{"compound": "cubic ordered PbGe0.25Sn0.75", "space_group": "No. 215", "method": "TM", "volume per atom [Å³/atom]": 36}
{"compound": "orthorhombic LaIn", "space_group": "No. 74", "method": "optB88-vdW", "volume per atom [Å³/atom]": 31}
{"compound": "orthorhombic Ti3Mn", "space_group": "No. 71", "system": "pressure: 3 GPa", "method": "r²SCAN", "volume per atom [Å³/atom]": 15}
{"compound": "rhombohedral NaSr2RbCl6", "space_group": "No. 146", "method": "PET-OMAD-S (machine-learned potential)", "volume per atom [Å³/atom]": 31}
{"compound": "yavapaiite-type BaGeP2O8", "space_group": "C2/m", "observed": "volume = 12.95 Å³/atom (293 K, diffraction)", "method": "TM", "volume per atom [Å³/atom]": 13}
{"compound": "monoclinic CaPtAs2O8", "space_group": "No. 12", "system": "-1% (001) biaxial strain", "method": "vdW-DF3-opt1", "volume per atom [Å³/atom]": 13}
{"compound": "cubic In3BN4", "space_group": "No. 215", "system": "pressure: 6 GPa", "method": "PET-OMat-S (machine-learned potential)", "volume per atom [Å³/atom]": 12}
{"compound": "orthorhombic V5Al", "space_group": "No. 65", "system": "pressure: 20 GPa", "method": "HSE", "volume per atom [Å³/atom]": 12}
{"compound": "tetragonal Sr2PtZnN", "space_group": "No. 123", "method": "vdW-DF3-opt2", "volume per atom [Å³/atom]": 22}
{"compound": "tetragonal CaCuO2", "space_group": "No. 123", "system": "+3% (100) biaxial strain", "method": "HSE", "volume per atom [Å³/atom]": 12}
{"compound": "Hf2Ti3N4", "space_group": "P-3m1", "method": "GGA-PBEsol", "volume per atom [Å³/atom]": 11}
{"compound": "ZrAu", "space_group": "P4/nmm", "method": "MS-B86bl", "volume per atom [Å³/atom]": 20}